DFT results

Within r2SCAN meta-GGA, platinum silicide in P63/mmc, hexagonal is found to have a formation energy of -0.6 eV per atom. In the lab, PtSi (Pnma) shows a formation enthalpy of -120 kJ/mol (298.15 K).

Ti4SiB7 in P-3m1 was studied in r2SCAN meta-GGA, where its magnetic moment per atom equals 0.0 μB/atom.

SnAu2MgO4 in Pnnm, orthorhombic was studied in HSE06 hybrid DFT, where its volume equals 13 Å3/atom.

He in an interstitial position (He_i) in Zr4BaN6 in P2/c, monoclinic was studied in r2SCAN meta-GGA, where its binding energy of an extra helium atom to the host lattice equals -0.14 eV, its lattice volume expansion due to a single helium interstitial equals 0.6 Å³ and its net spin moment change of the simulation cell after inserting one helium atom equals 0.00 Bohr magnetons.

KSc24Te27 in C2/m was studied in r²SCAN+rVV10, where its formation energy equals -1.4 eV per atom.

Within r2SCAN meta-GGA, Sn3Pt10Co2Ca in P4/mmm, tetragonal is found to have a G of 68 GPa and a Young's modulus (Y) of 181 GPa.

moganite (silica) was studied in HSE06 hybrid DFT, where its calculated minimum direct band gap equals 8.03 eV. As measured, SiO2 (P42/mnm) has an optical gap of 8.75 eV (single crystal, 290 K, optical absorption threshold).

Within r2SCAN meta-GGA, K2PbOTe in P-1 is found to have a volume of 35 Å3/atom.

Within DFT (PBEsol), KZr2N3 in I4/mmm is found to have a formation energy of -1.4 eV per atom.

W2ZnSrNa8N8 in C2, monoclinic was studied in an optimally tuned hybrid with spin-orbit coupling, where its calculated band gap equals 3.2 eV.

PbSbF7 in P21, monoclinic was studied in r2SCAN meta-GGA, where its calculated band gap equals 4.1 eV.

thallium hexafluoroantimonate in R-3, rhombohedral was studied in r2SCAN meta-GGA, where its magnetic moment per atom equals 0.0 μB/atom.

In2TlF7 in Immm, orthorhombic was studied in r²SCAN+rVV10, where its density equals 6.28 g/cm3, its decomposition energy ΔE_d (compound minus competing phases) equals -5 meV atom⁻¹ and its E_coh per atom equals 4.08 eV per atom.

Within HSE06 hybrid DFT, gallium selenide in C2/m, monoclinic is found to have a calculated band gap of 2.1 eV. When GaSe (phase not stated) is measured, the band gap is 2.0 eV.

Within r2SCAN meta-GGA, Hf6N2Te in C2221, orthorhombic is found to have a weighted surface energy of the Wulff shape of 0.81 J/m2, a dominant facet family's share of the equilibrium crystal shape (ECS) area of 71 %, an equilibrium morphology flatness of 4.47, an elongation of the equilibrium crystal shape of 1.02, a particle sphericity from the Wulff construction of 0.64 and a formation energy of a 5-nanometer particle of -0.865 eV per atom.

Within r2SCAN meta-GGA, the (210) surface plane of FeUAs in Pnma, orthorhombic (remark: on (210), N next to U, H to Fe and U) is found to have a dissociation barrier of adsorbed NH3 (r2SCAN) of 1.13 eV, a DFT-r2SCAN reaction barrier for NH3 dissociation starting from the free molecule and clean surface of 0.20 eV, a DFT-r2SCAN energy of side-by-side NH3 dissociation products of -0.98 eV and an E_TS for NH3 dissociation in r2SCAN of 0.2 eV.